DFT results

With rSCAN, we obtain for L10 CuNi in P4/mmm, tetragonal (1 + 1 superlattice) (remark: doubtful) a near-Fermi-level density of states (DOS, window half-width ≈ 0.4 eV) of 1.101 states/eV per atom.

Calculations on Pt₂NiPdGe₂Si₂ in Pm, monoclinic (2 + 2 superlattice) with MACE-MPA-0 (machine-learned potential) yield a mean atomic volume of 15.1 Å³/atom.

With SevenNet-0 (machine-learned potential), we obtain for ordered Mg₀.₅Cd₀.₅O in P4̄m2, tetragonal a single-crystal elastic constant C44 of 45.16 GPa, a highest Gamma-point phonon wavenumber of the calculated cell of 468.6 1/cm, a νH of 0.366, a polycrystalline longitudinal elastic wave velocity vl of 5.436 km/s, a polycrystalline shear wave velocity of 2.497 km/s and an elastic Debye temperature θD of 343.2 K.

Calculations on ordered Cd₀.₂₅Mg₀.₇₅S in Cm, monoclinic with DFT-r2SCAN yield a CBM effective mass of 0.26 m_0.

Calculations on Mg₂AuAgZnCd in P6̄m2, hexagonal (1 + 1 superlattice) with PW91 (remark: doubtful: it includes the strain energy of another functional's geometry) yield a heat of formation of -0.26 eV atom⁻¹.

Calculations on ZrCrN₂ in P4/mmm, tetragonal with DFT-PBE yield a near-Fermi-level density of states (DOS, window half-width ≈ 0.4 eV) of 0.365 states/eV per atom, a degree of spin polarisation around EF of 24.32 % and a largest local spin magnetic moment μ_spin of 2.792 μB.

With DFT-PBEsol, we obtain for Sr₄As₂O in I4/mmm, tetragonal a CBM effective mass of 0.24 m_0.

With DFT-PBEsol, we obtain for BaCaZrNbO₆ in Amm2, orthorhombic (2 + 2 superlattice) a mean atomic volume of 13.7 Å³/atom.

With PET-OMAD-S (machine-learned potential), we obtain for cubic perovskite CsCdBr₃ in Pm3̄m, cubic a heat of formation of -1.36 eV atom⁻¹. As measured, CsCdBr3 (P63/mmc) has a formation enthalpy of -743 kJ/mol (powder, 298.1 K, solution calorimetry).

With DFT (LDA), we obtain for MoWS2Se2 in P-6m2 (1 + 1 superlattice) a harmonic average of the effective mass of holes over crystal directions of 0.748 m_0.

Calculations on ordered Na₀.₅Li₀.₅Se in P6₃/mmc, hexagonal with PBE+D3(BJ) yield a CBM effective mass of 0.29 m_0.

Calculations on a free-standing 2D crystal of MoS₂ (two layers, parallel, S over S) with PBE+D3(BJ) yield a binding energy per unit area between the two layers of 0.332 J/m2.

With DFT-r2SCAN, we obtain for HfSn3Se4S4 in R-3m (2 + 2 superlattice) a calculated band-gap energy of 0.41 eV.

With PBEsol+D3(BJ), we obtain for InGa₂N₃ in Imm2, orthorhombic (remark: doubtful: it includes the strain energy of another functional's geometry) a heat of formation of -0.38 eV atom⁻¹.

With PBE+D3(BJ), we obtain for a free-standing 2D crystal of Bi₂Se₃ (two layers, turned 180°, Se over Se) a unit cell dimension a of 4.115 Å, an average nearest-neighbor distance of 2.898 Å, a height difference Δz between the highest and lowest atoms of 17.62 Å and a centre-to-centre interlayer spacing of 10.58 Å.

Calculations on a sheet of SnSSe (two layers, turned 180°, S over Se) with optB86b-vdW (remark: doubtful) yield an electron affinity χ of 5.29 eV.